DFT results

With DFT-PBE, we obtain for rutile SnO2 [P42/mnm] a heat of formation of -1.61 eV per atom. As measured, it has a formation enthalpy of -581 kJ/mol (cassiterite, 298 K).
With OFR2, we obtain for Tl3AsS4 fangite a heat of formation of -0.34 eV per atom.
Calculations on Mn3B4 [Immm] with DFT-PBEsol yield a spin contribution to the Mn magnetic moment of 1.51 μ_B. In experiments on it, the ordered moment is 0.44 μB (powder, for Mn, Mn at 4(g) site, neutron diffraction).
Calculations on hexagonal BaV6O11 [#194] with r2SCAN+D4 yield an elastic tensor component C33 of 297 GPa, an elastic tensor component C44 of 98.6 GPa and an elastic tensor component C66 of 91.0 GPa.
Calculations on Tm2CdS4 [Fd-3m] with OFR2 yield a heat of formation of -1.81 eV per atom.
With MS2, we obtain for UO2 [Fm-3m] a heat of formation of -3.24 eV per atom. Experimentally, UO2 (Fm-3m) has a formation enthalpy of -256.6 kcal/mol (298 K, combustion calorimetry).
Calculations on B1 RbF with MS2 yield a longitudinal sound speed of 3.52 km s⁻¹, a S-wave velocity V_S of 1.93 km s⁻¹ and a characteristic Debye temperature Θ of 225 K. Measurements on it find a longitudinal speed of sound of 3.42 km/s (rock salt, polycrystal), a transverse speed of sound of 1.82 km/s (rock salt, polycrystal) and a Debye temperature of 221 K (rocksalt, calorimetric, low-temperature limit).
With OFR2, we obtain for TiAl3-type VPt3 a spin contribution to the V magnetic moment of 0.95 μ_B and a spin contribution to the Pt magnetic moment of 0.06 μ_B. As measured, VPt3 (phase not stated) has an ordered moment of 1 μB (for V, 1.7 K, atomically ordered).
With r2SCAN+D4, we obtain for Mn5Si3O12 [Ia-3d] a heat of formation of -2.50 eV per atom.
With HSEsol, we obtain for tetragonal BaWO4 an average volume per atom of 16.3 Å³/atom.
Calculations on La2Hf2O7 pyrochlore with HSE06+D3 yield a unit-cell parameter a of 10.685 Å. Experiment gives it a = 10.764 Å (pyrochlore, powder, calcined at 1300 °C, synchrotron XRD).
Calculations on orthorhombic Ag8SiS6 [#33] with HSEsol yield an average volume per atom of 19.2 Å³/atom. In the lab, Ag8SiS6 (Pna21) shows a volume of 19.59 Å³/atom (diffraction).
With r2SCAN0, we obtain for rocksalt KCl an isotropic modulus of rigidity of 10.5 GPa, a polycrystalline elastic modulus E of 26.6 GPa, a ν (polycrystalline) of 0.267, an elastic tensor component C11 of 45.3 GPa, an elastic tensor component C12 of 5.9 GPa and an elastic tensor component C13 of 5.9 GPa. When KCl (Fm-3m) is measured, the shear modulus is 9.4 GPa (sylvite, single crystal, 298 K), the Young's modulus is 25 GPa (cubic, polycrystal, 293 K), the Poisson's ratio is 0.27 (sylvite, isotropic polycrystal average), the C11 is 40.9 GPa (single crystal, 298 K, adiabatic) and the C12 is 6.9 GPa (sylvite, single crystal, 298 K).
Calculations on Ni3Sn-type Mg3Cd with DFT (LDA) yield an average volume per atom of 20.2 Å³/atom.
Calculations on NaLiHSiB3O8 [P21/c] with DFT-r2SCAN yield an energy required to separate the solid into free neutral atoms of 5.91 eV per atom.
Calculations on monoclinic K3GdF6 [#14] with BLYP yield a highest phonon frequency as q → 0 including the nonanalytic term of 430 cm-1.